We ran DFT (PBEsol) on Ba2Se5S (space group C2) (remark: doubtful: the cell and its end members may not have kept one structure) and found that its mixing enthalpy with respect to Aea2 BaS3 and Aea2 BaSe3 is 22.96 meV per atom. We ran vdW-DF-cx on NiPt5Co2 (space group I4/mmm) (remark: doubtful: it includes the strain energy of another functional's geometry) and found that its mixing enthalpy with respect to Pm-3m Ni3Co and Pm-3m Pt3Co is -12.27 meV per atom. When CdIn2SnO6 (space group R3) (-1.5% uniaxial strain along [1-100]) is calculated with RS-DDH, the computed band gap Eg is 3.08 eV. When In3GaAsP3 (space group R3m) is calculated with HSE06 hybrid DFT, the computed direct band gap is 0.875 eV. We ran PBEsol+SOC on Li2BeSnTe4 (space group I-4) and found that its orientationally averaged effective hole mass (harmonic average) is 0.309 m_e. When WOF3 (space group Cmcm) (+0.8% biaxial strain in the (100) plane) is calculated with HISS+SOC, the density of states N(E) averaged over approximately EF ± 0.2 eV is 0.171 states/eV per atom. When BaSrAg4Ge2Si2 (space group Amm2) (+3% biaxial strain in the (001) plane) is calculated with DFT (PBEsol), the average volume per atom is 21.5 A^3/atom. We ran r2SCAN meta-GGA on CuNiO2 (space group C2/m) (+1% biaxial strain in the (001) plane) (remark: doubtful) and found that its lowest q = 0 optical phonon frequency ν_opt (minus sign if imaginary) is 147.7 cm⁻¹. We ran HSE06 hybrid DFT on HfPd2P2 (space group P-3m1) and found that its density of states N(E) averaged over approximately EF ± 0.2 eV is 0.521 states/eV per atom. We ran r²SCAN+rVV10 on Sc2Te (space group P63/mmc) and found that its formation energy from the elements is -0.73 eV per atom. We ran DFT (PBEsol) on CsYIn2I2Br4 (space group P1) and found that its density is 4.454 g/cc, its average nearest-neighbor distance is 2.967 angstrom, its a is 7.252 angstrom, its length of lattice vector b is 7.812 angstrom, its lattice constant c is 7.931 angstrom and its avg. NN distance (Br) is 2.761 angstrom. When CaNiCu2 (space group R3m) is calculated with r2SCAN meta-GGA, the phonon resistivity ρph perpendicular to c at room temperature is 4.808 micro-ohm cm, the phonon resistivity ρph parallel to c at room temperature is 18.41 micro-ohm cm, the electron-phonon mass enhancement parameter λ is 0.188 and the 300 K electron mean free path is 19.20 nm. We ran MACE-MPA-0 (machine-learned potential) on AgAlSe2 (space group P42/m) and found that its average volume per atom is 32.1 A^3/atom. When AgAlSe2 (I-42d) is measured, the volume is 23.83 Å³/atom (diffraction). We ran DFT (PBEsol) on Ti2CSb (space group P63/mmc) (remark: without LO-TO splitting) and found that its maximum zone-center phonon frequency (no LO-TO splitting) is 611 cm⁻¹. We ran r2SCAN meta-GGA on Sr2AuAs (space group R3m) and found that its density is 5.591 g/cc, its average nearest-neighbor distance is 3.139 angstrom, its a is 4.525 angstrom, its lattice constant c is 22.47 angstrom and its shortest Au nearest-neighbor distance is 3.368 angstrom. We ran DFT (PBEsol) on ilmenite-type ZnTiO3 (space group R-3) (remark: without LO-TO splitting) and found that its maximum zone-center phonon frequency (no LO-TO splitting) is 688 cm⁻¹. When TaNb2N (space group Cmmm) is calculated with MS1, the average volume per atom is 14.8 A^3/atom. We ran DFT (PBEsol) on NiGeN2 (space group P63/mmc) and found that its density of states N(E) averaged over approximately EF ± 0.2 eV is 0.313 states/eV per atom, its G_VRH is 101.0 GPa, its Young's modulus (Voigt–Reuss–Hill average) is 258.1 GPa, its elastic stiffness c11 is 279.1 GPa, its elastic stiffness c12 is 118.0 GPa and its elastic stiffness c13 is 119.9 GPa. When Zn3SeTe2 (space group P-4m2) is calculated with r2SCAN meta-GGA (remark: without LO-TO splitting), the maximum zone-center phonon frequency (no LO-TO splitting) is 218 cm⁻¹. When TaTiW (space group Imma) is calculated with DFT (PBEsol), the average volume per atom is 16.6 A^3/atom. We ran HSE06 hybrid DFT on NbVAl6 (space group P4/mmm) (remark: without LO-TO splitting) and found that its maximum zone-center phonon frequency (no LO-TO splitting) is 381 cm⁻¹. We ran rVV10 on SbN9 (space group R-3) (at 2 GPa) and found that its lowest q = 0 optical phonon frequency ν_opt (minus sign if imaginary) is 69.72 cm⁻¹. When ZnCd3S4 (space group P63mc) is calculated with DFT (PBEsol), the direction-averaged lattice contribution to the thermal conductivity at room temperature is 9.875 W/mK, the phonon thermal conductivity κph in the plane normal to c at room temperature is 9.394 W/mK, the κL,c(300 K) is 10.84 W/mK and the orientation-averaged phonon thermal conductivity at room temperature for isotopically pure material is 10.32 W/mK. When TaFeNiAl (space group F-43m) (on the lattice of TaFeIrAl) is calculated with DFT (PBEsol), the lowest q = 0 optical phonon frequency ν_opt (minus sign if imaginary) is 157.8 cm⁻¹.